{"compound": "rutile (TiO2)", "method": "HSE06", "calculated band gap Eg [eV]": 3.44, "measured": "band gap = 3.1 eV (rutile, nominal reported gap)"}
{"compound": "PtAu5", "space_group": "C2/m, no. 12", "method": "PET-MAD-S 1.6 (machine-learned potential)", "min. optical phonon freq. at Γ (imag. as negative) [cm-1]": 55.46}
{"compound": "CrFe2Ir9", "space_group": "P-3m1, no. 164", "method": "HSE06", "volume per atom [Å³/atom]": 13.8}
{"compound": "Mn3Mo", "space_group": "Immm, no. 71", "system": "(001) plane strained biaxially by -1.6%", "method": "PBEsol", "volume per atom [Å³/atom]": 11.7}
{"compound": "LaFeMnSi2", "space_group": "I-4m2, no. 119", "method": "r2SCAN", "remark": "doubtful", "volume per atom [Å³/atom]": 17.5}
{"compound": "TiRuAl2", "space_group": "F-43m, no. 216", "system": "(001) plane strained biaxially by -1.2%", "method": "r2SCAN", "volume per atom [Å³/atom]": 14.2}
{"compound": "Ga5NAs4", "space_group": "I-4m2, no. 119", "method": "PBEsol", "K0 [GPa]": 81}
{"compound": "HfGe2", "space_group": "Cmcm", "method": "r2SCAN", "volume per atom [Å³/atom]": 17.8, "measured": "volume = 18.03 Å³/atom (diffraction)"}
{"compound": "Ca6SSe5", "space_group": "C2/m", "method": "PBEsol", "K0 [GPa]": 53}
{"compound": "LiTaO2", "space_group": "P63/mmc, no. 194", "method": "WC", "remark": "doubtful", "average electron effective mass [m_e]": 1.41}
{"compound": "Ag2Cu3Al2", "space_group": "C2/m", "system": "-3% uniaxial strain along [001], other dimensions held", "method": "PBEsol", "calculated band gap Eg [eV]": 0.00}
{"compound": "TaNb2C2", "space_group": "P4/mbm", "method": "AM05", "formation energy per atom [eV per atom]": -0.26}